First-principles data

When tetragonal LuRu2Si2 (space group I4/mmm, tetragonal) is calculated with linear response in r²SCAN, the total EPC strength is 0.32. We ran linear response in PBEsol on tetragonal ThSnSe (space group P4/nmm, tetragonal) and found that its total EPC strength is 0.20. We ran linear response in PBEsol on β-PdBi2 and found that its total EPC strength is 0.87. Experimentally, PdBi2 (alpha, monoclinic centrosymmetric, C2/m) has an electron–phonon coupling constant of 0.54 (single crystal, by McMillan's formula, heat capacity with McMillan analysis). When tetragonal ReAl (space group P4/nmm, tetragonal) is calculated with linear response in PBEsol, the total EPC strength is 0.15.